Calculated properties

| crystal | symmetry | system | theory | remark | result | experiment |
|---|---|---|---|---|---|---|
| Ge2N2O | Imm2 | - | PBE+D3 | - | average volume per atom 14 Å3/atom | Ge2N2O (Cmc21): volume 13.68 Å³/atom (diffraction) |
| zinc-blende GaSb | F-43m | - | MACE-MPA-0 (machine-learned potential) | without LO-TO splitting | highest-frequency Γ mode without LO–TO splitting 199 cm^-1 | highest zone-centre phonon 226 cm⁻¹ (by Raman scattering, on a bulk sample) |
| GaInBAs3 | P3m1 | keeping the InGaBP3 lattice | GGA-PBEsol | - | average distance from each atom to its closest neighbor 2.214 Å; average distance from the As site to its first coordination shell 2.267 Å | - |
| AlGaAsSb | Pmm2 | - | GGA-PBEsol | - | E_form -0.2 eV atom⁻¹ | - |
| MoRuN2 | R-3m | - | GGA-PBE | - | average volume per atom 10 Å3/atom | - |
| B2NP | Cm | [001] axis strained uniaxially by +2.4% | r²SCAN+rVV10 | - | average volume per atom 10 Å3/atom | - |
| MoHf4N5 | R-3m | - | MACE-MPA-0 (machine-learned potential) | without LO-TO splitting | highest-frequency Γ mode without LO–TO splitting 470 cm^-1 | - |
| hexagonal close-packed rhenium | - | +0.75% (0001) biaxial strain | GGA-PBEsol | - | length of lattice vector a 2.772 Å; c-axis length 4.418 Å; density 21.04 g/cm³; average distance from each atom to its closest neighbor 2.728 Å; minimum first-shell coordination distance d_min of Re 2.728 Å; longest Re–neighbour distance in the first coordination sphere 2.772 Å | unstrained Re (P63/mmc): a = 2.76, c = 4.458 Å (powder X-ray diffraction); unstrained Re (hexagonal close-packed, P63/mmc): density 21.04 g/cm³ |
| AlB7N8 | Imm2 | - | GFN1-xTB (tight binding) | doubtful: it relaxed to a cell whose proportions differ from the given one's by over 8% | average volume per atom 11 Å3/atom | - |
| WS2 | - | sheet, +3% uniaxial strain along a shortest lattice vector | PBE0@PBE | - | E_vac − E_VBM 6.3 eV | - |
| W2Ta3C5 | Immm | -1% (001) biaxial strain | GGA-PBE | - | length of lattice vector a 3.096 Å; b lattice parameter 4.389 Å; c-axis length 15.85 Å; density 14.97 g/cm³; average distance from each atom to its closest neighbor 2.195 Å; minimum first-shell coordination distance d_min of W 2.195 Å | - |
| pyrochlore lanthanum dititanate | Fd-3m | +1% (001) biaxial strain | r²SCAN | - | average volume per atom 13 Å3/atom | unstrained La2Ti2O7 (P21): volume 12.65 Å³/atom (diffraction) |
| WMoTe4 | - | sheet | HSE03 | - | E_vac − E_VBM 5.0 eV | - |
| V2N (divanadium nitride) | I41/amd | - | PBE+rVV10L | doubtful: it includes the strain energy of another functional's geometry | E_form -0.9 eV atom⁻¹ | V2N (P-31m): formation enthalpy -264.5 kJ/mol (298 K) |
| GdScO3 | Pnma | +3% biaxial strain in the (001) plane | HSEsol | - | largest single-site spin moment (m_max) 6.859 μ_B | - |
| MgZn2O3 | C2/m | -0.8% uniaxial strain along [100] | GGA-PBEsol | - | conduction-band effective mass 0.24 m_e | - |
| CdBr2 (cadmium dibromide) | - | atomically thin sheet | r²SCAN | - | E_vac − E_VBM 7.6 eV | - |
| FeAgK2F6 | Fm-3m | [111] axis strained uniaxially by +2% | GGA-PBE | not the ground state | average volume per atom 17 Å3/atom | - |
| Zn3PBi | Pmm2 | - | MACE-MPA-0 (machine-learned potential) | without LO-TO splitting | highest-frequency Γ mode without LO–TO splitting 260 cm^-1 | - |
| CuTa | R-3m | +0.75% (0001) biaxial strain | GGA-PBEsol | - | average volume per atom 15 Å3/atom | - |
| Al2ScYN4 | Fmmm | - | r²SCAN | doubtful: it includes the strain energy of another functional's geometry | E_form -1.6 eV atom⁻¹ | - |
| Ba2CsAsCl2 | P-6m2 | - | GGA-PBE | - | bulk modulus B_0 21 GPa | - |
| V6WN7 | R-3 | - | r²SCAN | - | E_form -1.0 eV atom⁻¹ | - |
| Ni3CoTi4Si4 | Pm | +1% (001) biaxial strain | SCAN | - | DOS near E_F (about ±0.4 eV) 0.583 states/eV per atom | - |
| RhMnGe | P-62m | - | GGA-PBEsol | - | DOS near E_F (about ±0.2 eV) 0.540 states/eV per atom; spin polarization P close to the Fermi level -42.79 %; largest single-site spin moment (m_max) 3.469 μ_B | - |
| Si4GeCSn2 | Cm | -0.75% biaxial strain in the (001) plane | r²SCAN | - | longest C–neighbour distance in the first coordination sphere 1.957 Å; strain perpendicular to the (001) plane 0.545 % | - |
| AgBSi | P63/mmc | - | BLYP | doubtful: it relaxed to a cell whose proportions differ from the given one's by over 8% | DOS near E_F (about ±0.2 eV) 0.213 states/eV per atom | - |
| InAl3N4 | P-43m | 3 GPa | GGA-PBE | - | length of lattice vector a 4.532 Å; density 4.490 g/cm³; average distance from each atom to its closest neighbor 1.942 Å; minimum first-shell coordination distance d_min of In 2.118 Å; longest In–neighbour distance in the first coordination sphere 2.118 Å; ΔV/V -1.660 % | - |
| NaGe3P3 | Pmc21 | -3% (001) biaxial strain | PET-OMat-S+D3(BJ) (machine-learned potential) | - | strain energy per atom 10.85 meV per atom; average in-plane normal stress (+ tensile, − compressive) -2.797 GPa | - |
| Sn2GeC | Cm | - | PET-MAD-S 1.6 (machine-learned potential) | - | average volume per atom 19 Å3/atom | - |
| lithium formate monohydrate (LiCH3O3) | - | 1 GPa | PBE+D3(BJ) | - | calculated minimum direct energy gap 5.241 eV | - |
| Cu5Pt | Cmmm | - | rev-vdW-DF2 | - | DOS near E_F (about ±0.2 eV) 0.319 states/eV per atom | - |